Simulation summary

crystal & space group & system & method & remark & result & measured \\
\hline
tetragonal BaO2 & I4/mmm & (110) surface, 16.0 Å film & r2SCAN & - & conduction band minimum below the vacuum level 0.6 eV & - \\
IrNbSi(100) surface & Pnma, no. 62 & 6.4 Å thick layer & PBEsol & - & vacuum work function 4.9 eV & - \\
NbSi$_{4}$C$_{5}$ & Cm, no. 8 & B replacing C (next to 4 Si), 1 out of 25 & r2SCAN & doubtful: it includes the strain energy of another functional's geometry & substitution energy E$_{sub}$ 1.0 eV & - \\
ordered Hf$_{0.5}$Zr$_{0.5}$N(11-20) surface & P-6m2, no. 187 & 7.9 Å thick layer & PBEsol & - & vacuum work function 3.8 eV & - \\
ordered In$_{0.75}$Ga$_{0.25}$Te & Pm, no. 6 & ultrathin sheet, 2-layer slab & PBEsol+D3(BJ) & doubtful & ionisation energy 5.1 eV & - \\
FeB-type titanium monosilicide(100) surface & - & 9.7 Å thick layer & CHGNet 0.3.0 (machine-learned potential) & - & γ$_{surf}$ 1.6 J/m² & - \\
ordered Ta$_{0.5}$Nb$_{0.5}$Co$_{2}$ & F-43m, no. 216 & Hf replacing Ta, 1 out of 4 & PBEsol & doubtful: the average over energy may be far from the value at the Fermi level itself, and can even change the other way & spin polarisation in the vicinity of the Fermi level -8.06 % & - \\
SnGeSi & P3m1, no. 156 & neutral Ge vacancy (next to 1 Ge and 3 Sn), 24-atom simulation cell & PW91 & - & density of states within about 0.4 eV of the Fermi energy 0.212 states/eV per atom & - \\
CuNiSb$_{2}$(11-20) surface & P-3m1, no. 164 & 6.1 Å thick layer & r2SCAN & - & γ$_{surf}$ 0.9 J/m² & - \\
Al$_{6}$As$_{5}$P(010) surface & Cm, no. 8 & 18.1 Å thick layer & PBE & - & ionisation energy 5.4 eV & - \\
Nb$_{3}$TaCN$_{3}$ & P4mm, no. 99 & Ti replacing Ta, 1 out of 4 & LDA & - & substitution energy E$_{sub}$ -1.6 eV & - \\
AgLi$_{3}$Pt$_{2}$H$_{4}$ & C2, no. 5 & - & PET-OMat-S (machine-learned potential) & doubtful & Hill shear modulus 20.38 GPa; VRH-averaged elastic modulus E 54.33 GPa; highest Γ-point phonon frequency of the simulation cell 1910 cm-1; ν$_{VRH}$ 0.333; aggregate compressional wave velocity V$_{P}$ 3.151 km/s; polycrystalline transverse sound velocity 1.578 km/s & - \\
ordered Ta$_{0.5}$Nb$_{0.5}$SiC$_{2}$ & P3m1, no. 156 & In replacing Si (site 1 of 2), 1 out of 8 & PBEsol & - & substitution energy E$_{sub}$ 1.9 eV & - \\
TaTiSi$_{4}$(110) surface & F222, no. 22 & 8.3 Å thick layer & PBE & - & vacuum work function 4.2 eV & - \\
B$_{3}$P$_{2}$N & Cmc2$_{1}$, no. 36 & - & LDA & doubtful: it includes the strain energy of another functional's geometry & alloy formation enthalpy from the P63mc parent compounds BN and BP 272.6 meV/atom & - \\
ordered Ga$_{0.75}$Al$_{0.25}$N & P3m1, no. 156 & Mg replacing Al, 1 out of 4 & PET-OMat-S (machine-learned potential) & - & substitution energy E$_{sub}$ 2.3 eV & - \\
HfCo & - & (110) surface slab, thickness ~9 Å, Sn replacing the outermost Hf atoms & PBE & - & density of states within about 0.2 eV of the Fermi energy 0.719 states/eV per atom & - \\
La$_{2}$O$_{3}$ (lanthanum(III) oxide) & P6/mmm, no. 191 & N replacing O, 1 out of 18 & PW91 & doubtful: it includes the strain energy of another functional's geometry & substitution energy E$_{sub}$ 5.0 eV & - \\
Al$_{5}$In(010) surface & C2/m, no. 12 & 13.6 Å thick layer & PBE & - & nearest-neighbor distance averaged over all atoms 2.873 angstrom; slab thickness between the outermost nuclei 11.79 angstrom; shortest nearest-neighbor distance 2.850 angstrom & - \\
ordered Mg$_{0.5}$Hg$_{0.5}$S & R3m, no. 160 & As replacing S (next to 1 Hg and 3 Mg), 1 out of 14 & PBE & - & computed max. energy gap near E$_{F}$ 0.641 eV; computed energy of the lowest unoccupied state relative to the highest occupied state 0.000 eV & - \\
AlB2-type vanadium diboride & - & - & PBE & - & V/N 8 Å³/atom & volume = 7.93 Å³/atom (295 K, diffraction) \\
orthorhombic platinum monosilicide(010) surface & Pnma, no. 62 & 7.3 Å thick layer & LDA & doubtful: it includes the strain energy of another functional's geometry & γ$_{surf}$ 1.7 J/m² & - \\
ordered Zr$_{0.5}$Ti$_{0.5}$Si$_{0.5}$Ge$_{0.5}$(001) surface & P2$_{1}$/m, no. 11 & 13.6 Å thick layer & PET-OMat-S (machine-learned potential) & - & γ$_{surf}$ 2.2 J/m² & - \\
Mo (molybdenum) & - & (111) face, 5.4 Å thick layer & PBE & - & vacuum work function 4.0 eV & work function = 4.3 eV (single crystal, (111) face, thermionic emission) \\
MoS2 & - & sheet & GFN1-xTB (tight binding) & - & computed max. energy gap near E$_{F}$ 1.239 eV; computed energy of the lowest unoccupied state relative to the highest occupied state 1.239 eV & - \\
Sn$_{2}$NbS$_{6}$ & P-3m1, no. 164 & In replacing Sn, 25% In doping & PBE+D3(BJ) & - & lattice parameter a 3.547 angstrom; unit-cell parameter c 17.29 angstrom; average bond length at the dopant site (6 nearest neighbors) 2.589 angstrom; change in cell volume per atom -0.551 % & - \\
ordered W$_{0.5}$Mo$_{0.5}$O$_{3}$ & Pmc2$_{1}$, no. 26 & ultrathin sheet, layer number N = 1 & optB86b-vdW & doubtful & conduction band minimum below the vacuum level 7.1 eV & - \\
LiGaSe$_{2}$ (lithium selenogallate) & R3m, no. 160 & (11-20) face, 12.2 Å thick layer & PBE & - & computed E$_{g}$^dir 0.927 eV & bulk LiGaSe2 (Pna21): band gap = 3.65 eV (single crystal, 298 K) \\
corundum-type titanium sesquioxide(0001) surface & R-3c, no. 167 & 9.3 Å thick layer & PBE & - & vacuum work function 3.2 eV & Ti2O3 (R-3c): work function = 3.9 eV (single crystal, (10-12) face, UHV cleaved) \\
wurtzite zinc(II) sulfide(11-20) surface & - & 7.6 Å thick layer & HSE06 & - & computed E$_{g}$^dir 3.985 eV & bulk ZnS (2H, P63mc): band gap = 3.91 eV (2 K, gap at Gamma) \\
Zn$_{4}$CdMgS$_{4}$Se$_{2}$ & C222, no. 21 & - & PBEsol & doubtful: it includes the strain energy of another functional's geometry & alloy formation enthalpy from the I-4m2 parent compounds MgZn$_{2}$S$_{2}$Se and CdZn$_{2}$S$_{2}$Se -0.454 meV/atom & - \\
CoAuAs$_{2}$(11-20) surface & P-3m1, no. 164 & 7.7 Å thick layer & PBE & - & density of states within about 0.2 eV of the Fermi energy 0.653 states/eV per atom & - \\